Calculated properties

| formula | space group | case | method | result | experimental value |
|---|---|---|---|---|---|
| Cd<sub>4</sub>MgS<sub>2</sub>Se<sub>3</sub> | #8 | - | HSE06 | computed widest DOS gap near the Fermi level E<sub>F</sub> 1.806 eV; computed highest occupied to lowest unoccupied eigenvalue gap 1.806 eV | - |
| Cd<sub>5</sub>S<sub>4</sub>Se | #82 | V<sub>S</sub><sup>×</sup>, 30 atoms per supercell | HSE06 | computed widest DOS gap near the Fermi level E<sub>F</sub> 2.292 eV; computed highest occupied to lowest unoccupied eigenvalue gap 2.292 eV | - |
| V<sub>2</sub>InYO<sub>8</sub> | #119 | Mo<sub>V</sub> (site 2 of 2), 1 out of 8 | HSE06 | computed widest DOS gap near the Fermi level E<sub>F</sub> 4.045 eV; computed highest occupied to lowest unoccupied eigenvalue gap 0.000 eV | - |
| CuLi<sub>6</sub>B<sub>4</sub>O<sub>10</sub> | #1 | V<sub>Li</sub><sup>×</sup> (site 2 of 6), 42 atoms per supercell | r²SCAN | computed widest DOS gap near the Fermi level E<sub>F</sub> 2.526 eV; computed highest occupied to lowest unoccupied eigenvalue gap 0.309 eV | - |
| HfSnPt2S8 | P1 | neutral Cu interstitial, 24-atom cell | r2SCAN+rVV10 | computed widest DOS gap near the Fermi level E<sub>F</sub> 0.910 eV; computed highest occupied to lowest unoccupied eigenvalue gap 0.000 eV | - |
| Au<sub>2</sub>BaSiS<sub>3</sub>Se | #1 | Mg<sub>Au</sub> (next to 2 S), 25% Mg-doped | HSE06 | computed widest DOS gap near the Fermi level E<sub>F</sub> 1.299 eV; computed highest occupied to lowest unoccupied eigenvalue gap 0.000 eV | - |
| Tl4PbTe3 | I4/mcm | Sb substituting for Te (8-fold site), 1 in 12 | r2SCAN+rVV10 | computed widest DOS gap near the Fermi level E<sub>F</sub> 0.242 eV; computed highest occupied to lowest unoccupied eigenvalue gap 0.000 eV | undoped Tl4PbTe3 (tetragonal, I4/mcm): band gap 0.19 eV (single crystal, ellipsometry / UV-vis diffuse reflectance) |
| ScI<sub>3</sub> | - | Y<sub>Sc</sub> in a sheet, 1 out of 8 | N12-SX | computed widest DOS gap near the Fermi level E<sub>F</sub> 3.318 eV; computed highest occupied to lowest unoccupied eigenvalue gap 3.318 eV | - |
| Sn<sub>3</sub>Zr<sub>2</sub>S<sub>3</sub>Se<sub>7</sub> | #1 | V<sub>Sn</sub><sup>×</sup> (site 1 of 3), 30 atoms per supercell | r2SCAN+D3(BJ) | computed widest DOS gap near the Fermi level E<sub>F</sub> 0.598 eV; computed highest occupied to lowest unoccupied eigenvalue gap 0.000 eV | - |
| SnGeO<sub>4</sub> | #65 | Se<sub>O</sub> (next to 2 Ge and 1 Sn), 1 out of 16 | PBE0 | computed widest DOS gap near the Fermi level E<sub>F</sub> 1.939 eV; computed highest occupied to lowest unoccupied eigenvalue gap 1.939 eV | - |
| Ca<sub>5</sub>P<sub>3</sub>H | #193 | Ar<sub>i</sub><sup>×</sup>, 36 atoms per supercell | HSE06 | computed widest DOS gap near the Fermi level E<sub>F</sub> 1.530 eV; computed highest occupied to lowest unoccupied eigenvalue gap 1.530 eV | - |
| Al<sub>4</sub>GaInP<sub>6</sub> | #156 | - | RS-DDH | computed widest DOS gap near the Fermi level E<sub>F</sub> 1.851 eV; computed highest occupied to lowest unoccupied eigenvalue gap 1.851 eV | - |
| SrKBr<sub>3</sub> | #148 | - | HSE06 | computed widest DOS gap near the Fermi level E<sub>F</sub> 5.760 eV; computed highest occupied to lowest unoccupied eigenvalue gap 5.760 eV | - |
| Mo4S4SeTe3 | Cm | - | PBE0@PBE | computed widest DOS gap near the Fermi level E<sub>F</sub> 1.603 eV; computed highest occupied to lowest unoccupied eigenvalue gap 1.603 eV | - |
| stishovite (SiO<sub>2</sub>) | - | - | r2SCAN-L | computed widest DOS gap near the Fermi level E<sub>F</sub> 5.996 eV; computed highest occupied to lowest unoccupied eigenvalue gap 5.996 eV | optical gap 8.75 eV (single crystal, 290 K, optical absorption threshold) |
| SnMnNa2Se4 | P-4 | neutral Cu at an interstitial site, 32 atoms per supercell | HSE06 | computed widest DOS gap near the Fermi level E<sub>F</sub> 0.438 eV; maximum spin magnetic moment on a single atom 4.456 μ_B | - |